Computed values

When SC16 GaAs (under uniaxial strain of +1% in the [001] direction) is calculated with r2SCAN (remark: without LO-TO splitting), the highest zone-center phonon is 253 cm-1. Experiment gives unstrained GaAs (F-43m) a highest zone-centre phonon of 267.5 cm⁻¹ (zone-centre TO phonon).
We ran PBEsol on CrNiP (P-62m) (remark: without LO-TO splitting) and found that its highest zone-center phonon is 437 cm-1.
We ran SOGGA on LiInS2 (P3m1) (remark: without LO-TO splitting) and found that its highest zone-center phonon is 400 cm-1. Measurements on LiInS2 (Pna21) find a highest zone-centre phonon of 400.4 cm⁻¹ (single crystal, polarized infrared reflectivity fit).
We ran r2SCAN+D3(BJ) on BiSCl (P3m1) (lattice parameters set to BiSBr values) (remark: without LO-TO splitting) and found that its highest zone-center phonon is 260 cm-1.
We ran r2SCAN on Sr2LaNbO6 (Fm-3m) (remark: without LO-TO splitting) and found that its highest zone-center phonon is 844 cm-1.
We ran PBEsol on 2H-AuAlO2 (remark: without LO-TO splitting) and found that its highest zone-center phonon is 774 cm-1.
We ran PBEsol on β-Cr2N (P-31m) (remark: without LO-TO splitting) and found that its highest zone-center phonon is 690 cm-1.
When Hf2RhCu3 (P4mm) (at 16 GPa) is calculated with r2SCAN (remark: without LO-TO splitting), the highest zone-center phonon is 236 cm-1.
We ran PBEsol on Mg2Cd3Se5 (I-4m2) ((001) biaxial strain, ε_∥ = +1%, ε_⊥ = 0) (remark: without LO-TO splitting) and found that its highest zone-center phonon is 302 cm-1.
When GaAl3N4 (R-3m) (-1.5% uniaxial strain along [1-100]) is calculated with PBEsol (remark: without LO-TO splitting), the highest zone-center phonon is 817 cm-1.
When BaHOBr (P6_3mc) is calculated with r2SCAN+D3(BJ) (remark: without LO-TO splitting), the highest zone-center phonon is 3751 cm-1.
We ran LDA on Mg2Cu6B (Fm-3m) (remark: without LO-TO splitting) and found that its highest zone-center phonon is 602 cm-1.
When BaSi6N8O (Imm2) (at 9 gigapascals) is calculated with r2SCAN (remark: without LO-TO splitting), the highest zone-center phonon is 1199 cm-1.
We ran PBEsol on Ta3NbRh4In2 (Amm2) ((010) biaxial strain, ε_∥ = +1.6%, ε_⊥ = 0) (remark: without LO-TO splitting) and found that its highest zone-center phonon is 230 cm-1.
When HgBe3S3Se (R3m) (+2% [11-20] uniaxial strain, lateral dimensions fixed) is calculated with PBEsol (remark: without LO-TO splitting), the highest zone-center phonon is 631 cm-1.
When Sc3Ag2Zn (P4/mmm) is calculated with MACE-MPA-0 (machine-learned potential) (remark: without LO-TO splitting), the highest zone-center phonon is 175 cm-1.
When VN (I4_1md) is calculated with LDA (remark: without LO-TO splitting), the highest zone-center phonon is 700 cm-1.
When V4Cr (R-3m) (at 12 gigapascals) is calculated with PBEsol (remark: without LO-TO splitting), the highest zone-center phonon is 307 cm-1.
When MnPd2Pb (Fm-3m) (-1.2% (001) biaxial strain) is calculated with PET-OMat-S (machine-learned potential) (remark: without LO-TO splitting), the highest zone-center phonon is 148 cm-1.
We ran PBEsol on MgO2 (Pa-3) ((001) biaxial strain, ε_∥ = -1.5%, ε_⊥ = 0) (remark: without LO-TO splitting) and found that its highest zone-center phonon is 922 cm-1.
We ran HSE12 on CsNbO3 (R3m) (lattice parameters set to TlNbO3 values) (remark: without LO-TO splitting) and found that its highest zone-center phonon is 655 cm-1.
We ran r2SCAN on Au3InSnBi (R3) ([11-20], [1-100] shear strain component = +1.8%) (remark: without LO-TO splitting) and found that its highest zone-center phonon is 147 cm-1.
When CaNi2AgZn2 (P-3m1) (lattice parameters set to CaAu2AgZn2 values) is calculated with HSE03 (remark: without LO-TO splitting), the highest zone-center phonon is 183 cm-1.
We ran PBEsol on BiInO3 (Pna2_1) (remark: without LO-TO splitting) and found that its highest zone-center phonon is 569 cm-1.
When PbGe3Si (Imm2) is calculated with PBEsol (remark: without LO-TO splitting), the highest zone-center phonon is 417 cm-1.
When HfZrZnIn (I4/mmm) (at 10 gigapascals) is calculated with r2SCAN (remark: without LO-TO splitting), the highest zone-center phonon is 232 cm-1.
When Ba2NbSnO6 (Fm-3m) is calculated with MACE-MPA-0 (machine-learned potential) (remark: without LO-TO splitting), the highest zone-center phonon is 408 cm-1.
When TiO2-II (Pbcn) ([001], [100] shear strain component = +5.4%) is calculated with PBEsol (remark: without LO-TO splitting), the highest zone-center phonon is 805 cm-1. Experiment gives unstrained TiO2 (rutile, P42/mnm) a highest zone-centre phonon of 826 cm⁻¹ (Raman-active B2g mode).
We ran LDA on open-framework Si (Si24) (Cmcm) (+1.6% uniaxial strain along [010], other dimensions held) (remark: without LO-TO splitting) and found that its highest zone-center phonon is 517 cm-1. Measurements on unstrained Si (Fd-3m) find a highest zone-centre phonon of 520.9 cm⁻¹ (Raman).
When InAl2GaBAs5 (Cm) (+3% biaxial strain in the (001) plane, other dimensions held) is calculated with MACE-MPA-0 (machine-learned potential) (remark: without LO-TO splitting), the highest zone-center phonon is 417 cm-1.
When Zr6InGa (Pm-3) is calculated with SevenNet-l3i5 (machine-learned potential) (remark: without LO-TO splitting), the highest zone-center phonon is 169 cm-1.
We ran r2SCAN on Y2RuPtZn (Imm2) (remark: without LO-TO splitting) and found that its highest zone-center phonon is 223 cm-1.